WIr8Pb (I4/mmm)
functional: r2SCAN
modulus of rigidity (G): 64 GPa
Young's modulus E: 164 GPa

Li2MgSnSe4 (Pmn2_1)
functional: r²SCAN+rVV10
modulus of rigidity (G): 14 GPa
Young's modulus E: 36 GPa

MgZnTe2 (R3m)
functional: r²SCAN+rVV10
modulus of rigidity (G): 17 GPa
Young's modulus E: 46 GPa

Sc5Se2S6 (P4_332)
functional: r²SCAN+rVV10
modulus of rigidity (G): 27 GPa
Young's modulus E: 71 GPa

TiV19O20 (P-1)
functional: r²SCAN+U
modulus of rigidity (G): 89 GPa
Young's modulus E: 231 GPa

CuV2O6 (Pbam)
functional: r²SCAN+U+rVV10
modulus of rigidity (G): 27 GPa
Young's modulus E: 68 GPa

Mn5SiB2 (I4/mcm)
functional: r2SCAN
modulus of rigidity (G): 135 GPa
Young's modulus E: 318 GPa

ZrTiB4 (P6/mmm)
functional: r2SCAN
modulus of rigidity (G): 250 GPa
Young's modulus E: 562 GPa

V2O5 (P6_3/m)
functional: r²SCAN+D4
modulus of rigidity (G): 24 GPa
Young's modulus E: 59 GPa

NbCo2 (Fd-3m)
functional: LDA
modulus of rigidity (G): 135 GPa
Young's modulus E: 348 GPa
measured: Young's modulus = 290 GPa (nanoindentation)

KAuIn2SeS3 (P3m1)
functional: r²SCAN+rVV10
modulus of rigidity (G): 10 GPa
Young's modulus E: 29 GPa

AgTaF8 (Cmmm)
functional: r²SCAN+rVV10
modulus of rigidity (G): 18 GPa
Young's modulus E: 48 GPa